DFT results

PBEsol-1/2 run on orthorhombic thallium tetrathiophosphate (Tl3PS4) (space group Pnma, #62), based on the r²SCAN-rVV10 crystal structure finished: calculated min. direct gap = 2.96 eV; vs lab value: band gap = 2.2 eV (from P K emission and absorption edges, error 0.3 eV, X-ray emission and absorption)
optB88-vdW run on L12-ordered PtFe3 finished: net spin moment = 2.11 Bohr magnetons per atom; vs lab value: saturation moment per atom = 2.15 μB
revPBE+D3 run on altaite (lead(II) telluride) finished: unit-cell parameter a = 6.440 Å; vs lab value: a = 6.462 Å (298 K)
vdW-DF3-opt2 run on C15 Al2Ca finished: ΔE_f = -0.37 eV/atom; vs lab value: formation enthalpy = -100 kJ/mol
HSE06 hybrid DFT run on Fe2MnGa (space group Fm-3m) finished: V/N = 14.0 Å3/atom
AM05 run on Cs3Bi2Br9 (space group P-3m1) finished: V/N = 41.2 Å3/atom; vs lab value: volume = 38.79 Å³/atom (diffraction)
vdW-DF-cx run on tetragonal dimanganese antimonide finished: net spin moment = 0.47 Bohr magnetons per atom; vs lab value: net moment = 0.58 μB/atom (roughly, on a bulk sample)
G0W0 from r²SCAN, plus r²SCAN's shift by spin-orbit coupling run on β-Ga2Se3 (space group Cc), on the r2SCAN structure finished: calculated energy band gap = 2.41 eV; vs lab value: band gap = 2.04 eV (β, 77 K, indirect, electroabsorption)